When cubic ordered Mg0.75Hg0.25Te (P-43m) is calculated with r2SCAN+rVV10, the density is 4.83 g/cm³, the energy above competing phases is 10 meV/atom and the cohesive energy is 2.83 eV/atom.
We ran r2SCAN+rVV10 on monoclinic Ca5Si2N6 (C2/m) and found that its volume is 14 Å³ per atom. Experimentally, Ca5Si2N6 (C2/m) has a volume of 14.34 Å³/atom (293 K, diffraction).
We ran r2SCAN on V6NiSi (Pm-3) and found that its density is 6.44 g/cm³, its energy above competing phases is 26 meV/atom, its cohesive energy is 4.98 eV/atom and its states at Fermi level is 1.12 per eV per atom.
When tetragonal ordered Ge0.5Si0.5S2 (I-4) is calculated with r2SCAN, the density is 2.72 g/cm³, the energy above competing phases is 9 meV/atom and the cohesive energy is 3.97 eV/atom.
We ran r2SCAN+rVV10 on the (031) surface of La5Ge4 (Pnma) and found that its surface energy is 1.1 J/m².
When tetragonal Fe5Al3B2 (P4/mbm) is calculated with r2SCAN, the density is 5.90 g/cm³, the energy above competing phases is 114 meV/atom, the cohesive energy is 4.81 eV/atom and the states at Fermi level is 0.43 per eV per atom.
When monoclinic AgCd2InS4 (Cm) is calculated with an optimally tuned hybrid with spin-orbit coupling, the calculated band gap is 1.6 eV.
When the (110) surface of Rb2CdSnTe4 (I-42m) is calculated with band alignment (HSE06, as a correction to r2SCAN+rVV10) (remark: about 2.1 eV less on a face of like energy), the margin for making hydrogen at pH 7 by HSE06 is 1.93 eV.
When galena (PbS) is calculated with r2SCAN+rVV10, the magnetic moment is 0.0 μB per atom.
When hexagonal Eu2Y (P6_3/mmc) is calculated with r2SCAN+rVV10, the largest atomic moment is 7.33 μB, the magnetisation is 0.06 T, the size of the spin polarisation at Fermi level is 36 % and the lead of parallel spins over the best other order is -28 meV per magnetic atom.
When olivine Er2ZnS4 is calculated with r2SCAN+rVV10, the density is 5.44 g/cm³ and the energy above competing phases is 15 meV/atom.
When orthorhombic DyCr6Ge6 (Amm2) is calculated with r2SCAN, the shear modulus is 80 GPa and the Young's modulus is 182 GPa.
We ran r2SCAN, against HSE06's band edges on a calcium substitutional on scandium (Ca_Sc) in zircon-type ScVO4 and found that its defect's donor level, below the conduction-band bottom is 3.51 eV, its defect's acceptor level, above the valence-band top is 0.65 eV, its defect's deepest level, from the nearer band edge is 0.65 eV, its peak of the defect's emission is 2.63 eV and its defect's classical barrier to capture is 1.67 eV.
We ran r2SCAN+rVV10 on Ag2HgS2 (C2/m) and found that its density is 7.03 g/cm³, its energy above competing phases is 13 meV/atom and its cohesive energy is 2.80 eV/atom. Experimentally, Ag2HgS2 (imiterite, P21/c) has a density of 7.85 g/cm³.
When tetragonal RbAg5Se3 (P4/nbm) is calculated with r2SCAN, the magnetic moment is 0.0 μB per atom.
When the (011) facet of orthorhombic RuP (Pnma) is calculated with RPBE (remark: on (011), C nearest to Ru, O to P, at a higher saddle than the lowest, with the bond at 1.24 Å), the transition-state energy for splitting CO2 in RPBE is 1.44 eV.
When the (10-12) facet of hexagonal MgNiIn (P6_3/mmc) (spin polarisation off) is calculated with r2SCAN, the surface energy is 0.9 J/m².
We ran r2SCAN on the (110) facet of L10 CuAu and found that its surface energy is 1.3 J/m².
When the (001) surface of NaInSb (C2/m) is calculated with the study of adsorption in HSE06 (starting from r2SCAN's structures) (remark: at this coverage), the adsorption energy of H by HSE06 is 1.256 eV and the adsorption energy of H less that of CO by HSE06 is 1.39 eV.
When orthorhombic CsHgSbSe3 (Cmc2_1) (spin polarisation off) is calculated with HSEsol, the formation energy is -0.6 eV per atom.
When monoclinic In7SbSi8O28 (C2) (wavelength: 310, thickness: 1000, diameter: 30, bias: 2, gap: own, bands: semilocal) is calculated with a photodiode's simulation (drift-diffusion, with r2SCANh's gap and AMSET on r2SCAN's bands), the photodiode bandwidth is 1.51 GHz, the quantum efficiency at 310 nm is 95 %, the bandwidth-efficiency product is 1.43 GHz and the saturation current density is 140.3 A/cm².
We ran HSE06 on TlSe-type TlInSe2 and found that its calculated least direct gap is 1.10 eV and its calculated band gap with spin-orbit coupling is 0.89 eV. As measured, it has a smallest direct gap of 1.36 eV (TlSe type, single crystal, forbidden direct transition fit, optical absorption) and a band gap of 1.1 eV.
When hexagonal TiW17Se36 (P-6m2) is calculated with r2SCAN+rVV10 (remark: the magnetic order is undecided), the largest atomic moment is 0.17 μB, the magnetisation is 0.01 T and the size of the spin polarisation at Fermi level is 5 %.
When the (0001) surface of Hf3Al (P63/mmc) is calculated with r2SCAN, the surface energy is 2.0 J/m².
We ran r2SCAN+rVV10 on the (0001) facet of hexagonal GeSb4Te7 and found that its surface energy is 0.2 J/m².
We ran r2SCAN on tetragonal Sc4SiS3 (I4/mmm) and found that its density is 3.43 g/cm³, its energy above competing phases is -4 meV/atom, its cohesive energy is 5.52 eV/atom and its states at Fermi level is 0.37 per eV per atom.
When the (11-26) facet of rhombohedral ErLu2Fe9 (R-3m) is calculated with r2SCAN, the work function is 3.7 eV.
We ran HSE06 on alpha-Mn2GeO4 and found that its calculated band gap is 2.8 eV.
When aeschynite-type CaTa2O6 is calculated with HSE06, the calculated band gap is 5.2 eV. In the lab, CaTa2O6 (phase not stated) shows a band gap of 4.0 eV.
When K2SrP4O12 (I-4) is calculated with r2SCAN, the shear modulus is 24 GPa and the Young's modulus is 55 GPa.
When tetragonal Sc5Si4 (P4_12_12) is calculated with r2SCAN, the elongation of the equilibrium shape is 1, the flatness of the equilibrium shape is 1.02, the share of the equilibrium shape on its main form of face is 28 %, the mean surface energy of the equilibrium shape is 1.476 J/m², the formation energy of a 5 nm particle is -0.610 eV per atom and the sphericity of the equilibrium shape is 0.97.
When tetragonal KBrF4 (I4/mcm) is calculated with r2SCAN+U, the volume is 18 Å³ per atom. When KBrF4 (I4/mcm) is measured, the volume is 17.63 Å³/atom (diffraction).